Q: What does PBE give for a freestanding sheet of In3GaSe3S (+2.4% in-plane biaxial strain)?
A: The mean distance to the nearest neighbour is 2.588 Å, the height between the outermost atoms is 5.212 Å, the shortest distance from Ga to its first shell of neighbours is 2.524 Å and the longest distance from Ga to its first shell of neighbours is 2.671 Å.

Task: estimate the r2SCAN result for ZrRuN2 (R-3m) (shear strain of +1.2% between the [0001] and [1-100] directions) (remark: without LO-TO splitting).
Answer: highest zone-center phonon frequency 605 cm⁻¹

Q: What does PBE give for Ga2SbF (R-3m)?
A: The density of states within about 0.2 eV of the Fermi level is 0.202 states/eV per atom and the mean Fermi velocity is 8.655 10⁵ m/s.

Q: What does B3LYP give for CuAgGa2Se4 (I-4)?
A: The calculated band gap is 1.58 eV.

Task: estimate the PBEsol result for TiV2NbO8 (Pmmm).
Answer: lattice constant a 2.927 Å, lattice constant b 6.512 Å, lattice constant c 6.566 Å, density 4.918 g/cm³, mean distance to the nearest neighbour 1.953 Å and shortest distance from V to its first shell of neighbours 1.949 Å

Task: estimate the PBE result for Pt3Ag (Cmmm) (-1.5% uniaxial deformation along [001]).
Answer: density of states within about 0.2 eV of the Fermi level 0.856 states/eV per atom

Q: What does LDA give for Janus SnSSe (P3m1)?
A: The volume is 23.0 Å³ per atom.

Task: estimate the r2SCAN+D3(BJ) result for Hf2TiS3Se3 (Cm) ((001) in-plane biaxial strain of +1.5%).
Answer: energy relative to the unstrained cell 4.770 meV/atom and mean in-plane stress, positive in tension 2.326 GPa

Task: estimate the r2SCAN result for Mg2CdZn3O6 (Cm) (-1.5% uniaxial strain along [001]).
Answer: longest distance from Cd to its first shell of neighbours 2.173 Å and mean transverse strain 0.561 %

Task: estimate the rev-vdW-DF2 result for Sb3B5N8 (Pmm2).
Answer: volume 13.2 Å³ per atom

Q: What does MACE-MPA-0 (machine-learned potential) give for SrCaTiSnO6 (Pmm2)?
A: The volume is 13.1 Å³ per atom.

Q: What does PBEsol give for Cd3MnTe4 (Pmm2) (+4.5% biaxial strain in the (001) plane)?
A: The net magnetic moment is 0.00 μB per atom.

Q: What does SevenNet-l3i5 (machine-learned potential) give for PtPdGe2 (Pmc2_1)?
A: The lowest optical phonon at the zone centre (negative if imaginary) is 46.58 cm⁻¹.

Q: What does r2SCAN give for LaSbFe2O6 (R32)?
A: The density of states within about 0.2 eV of the Fermi level is 0.343 states/eV per atom, the spin polarisation near the Fermi level is -34.29 % and the largest spin moment on one atom is 3.785 μB.

Q: What does LDA give for a freestanding sheet of GeSe (+1.5% uniaxial strain along the shortest lattice vector)?
A: The calculated band gap is 0.87 eV.

Q: What does PBEsol give for HfTi3S8 (Cm)?
A: The mean distance from the S site to its 3 nearest neighbours is 2.432 Å.

Task: estimate the PBE+SOC result for CuIn2 (I4/mmm).
Answer: density of states within about 0.2 eV of the Fermi level 0.425 states/eV per atom and mean Fermi velocity 11.06 10⁵ m/s

Task: estimate the HSE06 result for Pb3ZrHf2O9 (P4mm).
Answer: calculated smallest direct gap 3.720 eV

Task: estimate the PBE result for fluorite-type LaH2 (Fm-3m) (+1.5% uniaxial strain along [001]).
Answer: volume 15.2 Å³ per atom
As measured, unstrained LaH2 (Fm-3m) has a volume of 15.09 Å³/atom (diffraction).

Q: What does MACE-MPA-0 (machine-learned potential) give for In2BAs3 (Imm2)?
A: The formation energy is 0.03 eV per atom.

Task: estimate the PBE+U result for K4CdMn3F12 (Cmmm).
Answer: net magnetic moment 0.25 μB per atom

Task: estimate the HSE06 result for H12CuSnN2O6 (P-1) ((100) in-plane biaxial strain of -3%).
Answer: calculated band gap 3.97 eV

Task: estimate the AM05 result for Al2PBi (R3m).
Answer: density of states within about 0.2 eV of the Fermi level 0.050 states/eV per atom

Q: What does PBE give for Mg2PdAg (P4/mmm) ((110) in-plane biaxial strain of +2.4%)?
A: The density of states within about 0.2 eV of the Fermi level is 0.358 states/eV per atom, the mean Fermi velocity is 9.407 10⁵ m/s, the energy relative to the unstrained cell is 7.066 meV/atom and the mean in-plane stress, positive in tension is 2.645 GPa.